Within HISS, a (11-20)-oriented surface of rhombohedral Ru3V2Ge2 (R3m) (6.2 Å slab) (remark: doubtful: it includes the strain energy of another functional's geometry) is found to have a surface energy of 2.59 J/m^2. Within WC, tetragonal WNb2Si2 (P4/mbm) (remark: doubtful: it includes the strain energy of another functional's geometry) is found to have a ΔHf of -0.53 eV per atom. Within DFT-LDA, a (100)-oriented surface of orthorhombic CoZr2Sc (Pnma) (12.3 Å slab) is found to have a calculated band gap of 0.00 eV. Within HSE06 hybrid DFT, a (110)-oriented surface of cubic AlCoFe2 (F-43m) (8.0 Å slab) is found to have a magnetic moment per atom of 1.75 μB/atom. Within DFT (PBEsol), zircon-type VTbO4 is found to have a volume per atom of 13.3 Å³/atom. In the lab, it shows a volume of 13.58 Å³/atom (diffraction). Within HSE06 hybrid DFT, trigonal TlCsTe (P3m1) is found to have a calculated minimum direct band gap of 2.280 eV and a direction-averaged hole mass mh (harmonic mean) of 1.036 m_e. Within HSE06 hybrid DFT, a (110)-oriented surface of tetragonal Sn4CdSe5 (I4/m) (13.2 Å slab) is found to have a valence band maximum below the vacuum level of 4.49 eV. Within DFT (PBEsol), the (110) surface of CrIr (P4/mmm) (5.6 Å film) (remark: doubtful: the cells may be in different spin or electronic states, so their differences needn't come from the stated change) is found to have a surface energy of 3.44 J/m^2. The H_i⁰ defect in monoclinic IrLi5O4 (C2/m) (30-atom cell, chemical potentials of the pure elements) was studied in MS1 (remark: doubtful: it includes the strain energy of another functional's geometry), where its E_form equals 0.07 eV. Within r²SCAN+D3(BJ)-ATM, a (111)-oriented surface of cubic VK2Br6 (Fm-3m) (17.6 Å slab) (remark: doubtful: the run may have ended in a false, metastable or unconverged electronic or spin state) is found to have a work function φ of 5.98 eV. orthorhombic AgSr2 (Pnma) was studied in DFT (PBEsol) (remark: without LO-TO splitting), where its highest optical phonon frequency at Γ equals 121 1/cm. Pb4SnS5 (I4/m) was studied in DFT (PBEsol) (remark: without LO-TO splitting), where its highest optical phonon frequency at Γ equals 207 1/cm. A (001)-oriented surface of monoclinic Ge2Si (P2/m) (9.7 Å film with H-terminated surfaces) was studied in HSE12s, where its valence band maximum below the vacuum level equals 4.93 eV. Within DFT-LDA, monoclinic Ga2Al2In3P2As5 (Cm) (remark: doubtful: it includes the strain energy of another functional's geometry) is found to have an energy relative to the composition-weighted average of In3Al4P2As5 and In3Ga4P2As5 in their Cm forms of -0.987 meV/atom. A (311)-oriented surface of cubic ThS2 (Fm-3m) (11.9 Å slab) was studied in SevenNet-l3i5 (machine-learned potential), where its surface energy equals 0.69 J/m^2. Within DFT (PBEsol), the Cu_Pd defect (site 2 of 3) in rhombohedral Pd4Zr3 (R-3) (1-in-16 replacement) is found to have an energy of substitution of 1.17 eV. Within r2SCAN meta-GGA, Ge4SeTe3 (Pm) is found to have a 589 nm reflectivity of 68.01 %, an optical constant n at 589 nm of 4.089, an extinction coefficient k at 589 nm of 5.024, an optical constant n at 193 nm of 1.418 and an extinction coefficient k at 193 nm of 2.041. cubic GaNiMnV (F-43m) was studied in DFT-LDA, where its N(E) within ~0.4 eV of EF equals 1.010 states/eV per atom. The O_i⁰ defect in hexagonal LuCaNaH6 (P-6) (54-atom cell, chemical potentials of the pure elements) was studied in MS0 (remark: doubtful: it includes the strain energy of another functional's geometry), where its E_form equals -3.49 eV. Within HSE06 hybrid DFT, a (0001)-oriented surface of hexagonal Cu3Si (P6_3/mmc) (8.1 Å slab) (remark: doubtful) is found to have a work function φ of 4.74 eV. The Bi_Fe defect (4-fold site) in tetragonal Fe3O4 (I4_1/amd) (1-in-12 replacement) was studied in LAK, where its N(E) within ~0.4 eV of EF equals 0.468 states/eV per atom, its electron spin polarization in an energy window around EF equals -99.99 %, its total spin moment ms of the cell equals 51 μ_B and its maximum local spin moment equals 4.069 μ_B. A (100)-oriented surface of tetragonal AlZn (P4/nmm) (7.0 Å slab) was studied in DFT (PBEsol), where its work function φ equals 3.98 eV. The (110) surface of ZrAlMoN3 (I4mm) (4.3 Å film) was studied in DFT (PBEsol) (remark: doubtful), where its N(E) within ~0.2 eV of EF equals 0.571 states/eV per atom. tetragonal SnPd2Sc2 (P4/mbm) was studied in MS1 (remark: doubtful: it includes the strain energy of another functional's geometry), where its ΔHf equals -0.97 eV per atom.